Compound; Space group; Functional; Remark; Result; measured
B2 TmIn; -; DFT (PBE); -; incompressibility 58 GPa; -
monoclinic Fr2CoO3; C2/m; r²SCAN+U; -; heat of formation -1.30 eV per atom; -
hexagonal caesium tetraiodoaluminate; P63mc; r²SCAN+rVV10; -; net magnetization 0.00 μB/atom; -
triclinic Cs2NiTe2; P-1; r2SCAN meta-GGA; -; net magnetization 0.00 μB/atom; -
monoclinic AgFeCrO5; C2/c; r²SCAN+rVV10; -; "volumetric mass density 5.15 g/cm^3; signed distance to the hull of all other phases (positive above) 39 meV atom⁻¹; cohesive energy per atom 4.73 eV per atom"; -
MnReI2Cl4; C2; r²SCAN+U; -; "volumetric mass density 4.35 g/cm^3; signed distance to the hull of all other phases (positive above) 29 meV atom⁻¹"; -
monoclinic CuPdF4; C2/m; r2SCAN meta-GGA; -; atomic volume 12.8 Å³/atom; -
orthorhombic Li5CoO4; Pmmn; r2SCAN meta-GGA; -; "site magnetic moment (max.) 2.72 μ_B; μ_0M_s 0.00 T; energy advantage of parallel spin alignment over the best alternative arrangement -3 meV per magnetic atom"; -
cubic Ra2CmNbO6; Fm-3m; r2SCAN meta-GGA; the magnetic order is undecided; "site magnetic moment (max.) 6.33 μ_B; μ_0M_s 0.50 T; energy advantage of parallel spin alignment over the best alternative arrangement 0.0 meV per magnetic atom"; -
monoclinic boron orthophosphate; Pc; r2SCAN meta-GGA; -; heat of formation -2.47 eV per atom; -
alpha-AgF2; Pbca; r²SCANh; -; computed Eg 1.99 eV; band gap = 2.2 eV (alpha-AgF2, ceramic, spectroscopic ellipsometry)
YMn2Ge2; I4/mmm; r2SCAN meta-GGA; -; "volumetric mass density 6.31 g/cm^3; signed distance to the hull of all other phases (positive above) -82 meV atom⁻¹; cohesive energy per atom 4.26 eV per atom"; density = 6.63 g/cm³ (ThCr2Si2 type, powder, 293 K, from lattice constants, neutron diffraction)